Calculated properties

crystal & space group & system & functional & remark & result & measured \\
\hline
LuZrAu$_4$ & C2/m, #12 & - & GGA-PBE & - & minimum nearest-neighbour distance 2.920 Å & - \\
YVSi2 & Pmc21 & (010) surface, 16.1 Å film & SevenNet-l3i5 (machine-learned potential) & - & surface energy per unit area 1.34 J/m^2 & - \\
GeSi3 & Pm & neutral Si vacancy (site 3 of 9), 24-atom cell & r²SCAN & - & average outward displacement of the defect's nearest neighbors -0.048 Å; maximum atomic displacement in the host lattice 0.234 Å & - \\
TiMo(010) surface & Cmmm, #65 & thickness t = 4.7 Å & r2SCAN+SOC & - & electron work function 4.67 eV & - \\
TaNbRu$_2$ & P4/mmm, #123 & - & r²SCAN & without LO-TO splitting & highest phonon wavenumber at q = 0 (without LO–TO splitting) 210 cm⁻¹ & - \\
B11 TiAg(100) surface & - & thickness t = 8.7 Å & SevenNet-0 (machine-learned potential) & - & surface energy per unit area 1.42 J/m^2 & - \\
InBi & - & (100) film, about 12 Å thick, with As for the outermost Bi & GGA-PBEsol & doubtful & density of states within about 0.2 eV of the Fermi energy 0.280 states/eV per atom & - \\
LaOF & F-43m & (110) surface, 10.2 Å film & HSE06@PBE & - & IP 5.90 eV & - \\
RhPt(101) surface & P4/mmm, #123 & thickness t = 11.3 Å & MACE-MPA-0 (machine-learned potential) & - & surface energy per unit area 1.79 J/m^2 & - \\
Al$_2$PAs & R3m, #160 & Se$_{P}$ center, 1 in every 7 substituted & MS2 & - & theoretical largest gap near E$_F$ 1.714 eV; theoretical ε(lowest unoccupied) − ε(highest occupied) 0.000 eV & - \\
PdNiGeSi(110) surface & Pmm2, #25 & thickness t = 4.6 Å & GGA-PBEsol & - & average nearest-neighbor distance 2.417 Å; extent of the slab's atomic coordinates along the surface normal 2.593 Å; minimum nearest-neighbour distance 2.366 Å & - \\
iron palladium & R$\bar{3}$m, #166 & - & GGA-PBE & - & density of states within about 0.2 eV of the Fermi energy 0.855 states/eV per atom; average electron speed at the Fermi level 3.913 10⁵ m/s; spin polarization ratio near the Fermi energy -68.13 %; max. atomic spin moment m$_s$ 2.907 μB & FePd (P4/mmm): ordered moment = 2.9 μB (for Fe, neutron diffraction) \\
Tl$_3$SiF$_7$ & P4/mbm, #127 & - & r²SCAN & doubtful & hole eff. mass (directional harmonic avg.) 1.208 m_e & - \\
SiGe & I$\bar{4}$m2, #119 & - & PBE0@PBE & - & theoretical bandgap energy 1.59 eV & Si0.5Ge0.5 (alloy, amorphous): optical gap = 1.43 eV (film, hydrogenated a-Si,Ge:H, about 50 at.% Ge, magnetron sputtered, Tauc plot) \\
MgTe & F-43m & (110) surface, 11.5 Å film & HSE & - & IP 6.36 eV & - \\
trilithium bismuthide(0001) surface & P6$_3$/mmc, #194 & thickness t = 4.3 Å & GGA-PBE & - & electron affinity χ 2.06 eV & - \\
PdNiSi$_2$(010) surface & P2$_1$/m, #11 & thickness t = 10.2 Å & GGA-PBEsol & - & density of states within about 0.2 eV of the Fermi energy 0.374 states/eV per atom & - \\
Ag$_3$In$_2$BiO$_6$ & C2/m, #12 & Sn$_{In}$ center, 1 in every 6 substituted & GGA-PBE & - & theoretical largest gap near E$_F$ 1.775 eV; theoretical ε(lowest unoccupied) − ε(highest occupied) 0.000 eV & - \\
boron nitride & Fmm2, #42 & neutral V$_{B}$ center, in the nitrogen-rich limit, using a cell of 24 atoms & DFT-LDA & doubtful: it includes the strain energy of another functional's geometry & formation energy 7.47 eV & - \\
CoFe & R$\bar{3}$m, #166 & - & EAM (force field) & - & atomic volume 11.3 Å³/atom & CoFe (Pm-3m): volume = 11.66 Å³/atom (diffraction) \\
GaAlAs$_2$ & R3m, #160 & Be$_{Al}$ center (site 2 of 2), 1 in every 8 substituted & MACE-MPA-0 (machine-learned potential) & - & ΔE$_{sub}$ 0.83 eV & - \\
CdMnTe$_2$ & P312, #149 & - & r²SCAN & not the ground state & density of states within about 0.4 eV of the Fermi energy 0.123 states/eV per atom; spin polarization ratio near the Fermi energy 47.02 %; max. atomic spin moment m$_s$ 4.440 μB & - \\
TaWGe2Si2 & Amm2 & (010) surface, 7.0 Å film & GGA-PBE & doubtful: it includes the strain energy of another functional's geometry & surface energy per unit area 1.91 J/m^2 & - \\
Cd$_2$SeS & P$\bar{4}$m2, #115 & As$_{Se}$ center (site 2 of 2), 1 in every 6 substituted & GGA-PBEsol & - & a 4.173 Å; c-axis length 18.23 Å; average bond length at the dopant site (4 nearest neighbors) 2.590 Å; ΔV$_{atom}$/V$_{atom}$ -0.266 % & - \\
CoPtGeSi(100) surface & P2$_1$, #4 & thickness t = 14.3 Å & PET-OMat-S (machine-learned potential) & - & surface energy per unit area 0.65 J/m^2 & - \\
BaSr$_4$ & R$\bar{3}$m, #166 & neutral V$_{Sr}$ center (next to 12 Sr), in the strontium-rich limit, using a cell of 35 atoms & GGA-PBEsol & - & formation energy 1.10 eV & - \\
open-framework elemental silicon (Si24) & - & (001)-oriented surface, H-terminated 6.4 Å slab & r²SCAN & - & electron affinity χ 3.71 eV & - \\
InTaO$_2$S$_2$(100) surface & Cmmm, #65 & thickness t = 13.5 Å & GGA-PBE & doubtful: the gap is so narrow that the bands may be crossed or inverted & theoretical minimum direct energy gap 0.084 eV & - \\
Co2Cr3FeO8 & R-3m & - & GGA-PBE & not the ground state & atomic volume 10.3 Å³/atom & - \\
palladium ditelluride & Pa$\bar{3}$, #205 & As$_{Te}$ center, 1 in every 16 substituted & rev-vdW-DF2 & - & a 6.610 Å; average bond length at the dopant site (4 nearest neighbors) 2.670 Å; ΔV$_{atom}$/V$_{atom}$ -1.315 % & - \\
tantalum tetratelluride & P4/mcc, #124 & - & r²SCAN & doubtful: the k-mesh, or the interpolation on it, may be too coarse & highest Γ-point phonon frequency of the simulation cell 176.3 cm⁻¹ & - \\
NiAg & P$\bar{6}$m2, #187 & - & GGA-PBE & doubtful & magnetization M 0.10 Bohr magnetons per atom & - \\